tetragonal Cs2PdSe8 (space group I4_1/acd), structure relaxed with r2SCAN+rVV10 / HSE06 hybrid DFT / computed band gap 2.03 eV
ilmenite NiTiO3 (space group R-3) / HSE06 hybrid DFT (remark: without LO-TO splitting) / highest zone-center phonon frequency 724 cm-1; vs experiment: highest zone-centre phonon = 705 cm⁻¹ (powder, Raman spectroscopy)
tetragonal PbTiO3 (space group P4mm) / DFT (PBE) / volume 14.1 Å³/atom; vs experiment: volume = 12.66 Å³/atom (90 K, diffraction)
monoclinic Li2CO3 / B3LYP (remark: of the electrons alone, at long wavelengths) / refractive index 1.50 / birefringence 0.140; vs experiment: refractive index = 1.43 (monoclinic, at 589 nm, lower of two listed values)
ErPO4 (space group I41/amd) / DFT (PBEsol) (remark: the highest polar mode's) / TO phonon at Γ 1043 cm⁻¹
rocksalt SrS (space group Fm-3m), structure relaxed with r2SCAN+rVV10 / r2SCAN+rVV10 with independent particles and HSE06's gap, where absorption reaches 1 per μm (remark: by direct transitions alone, 0.52 eV above the indirect gap) / computed optical gap 3.97 eV; vs experiment: band gap = 4.3 eV (face-centred cubic)
hexagonal Zr5Ge3 (space group P6_3/mcm) / DFT (PBE) / formation energy -0.81 eV/atom
seligmannite PbCuAsS3 / DFT (PBEsol) (remark: of the electrons alone, at long wavelengths) / refractive index 3.26 / birefringence 0.146
cochromite (CoCr2O4) / PET-OMATPES (a learned potential that was trained on r2SCAN), at its own relaxed structure and not DFT's / volume 10.4 Å³/atom; vs experiment: volume = 10.34 Å³/atom (diffraction)
monoclinic Na7Co2O6 (space group C2/c) / r2SCANh / computed band gap 0.00 eV
tetragonal Th3Si2 (space group P4/mbm) / revTPSS / net magnetic moment 0.00 μB/atom
orthorhombic CsErZnSe3 (space group Cmcm) / DFT (PBEsol) / lattice constant a 4.069 Å / lattice constant b 15.806 Å / lattice constant c 10.718 Å; vs experiment: a = 4.117, b = 15.816, c = 10.857 Å (153 K, diffraction, on the paper's own axes)
zincblende AlP / DFT (PBEsol) / TO phonon at Γ 434 cm⁻¹; vs experiment: zone-centre TO phonon = 439 cm⁻¹ (sphalerite, 298 K)
orthorhombic Cs2AgVS4 (space group Fddd), structure relaxed with r2SCAN+rVV10 / G0W0 from r2SCAN / computed band gap 2.89 eV
tenorite (CuO) / r2SCANh (remark: it relaxed far from the starting structure) / computed band gap 1.80 eV
cubic Ce3Pd3Bi4 (space group I-43d) / AM05 / volume 24.2 Å³/atom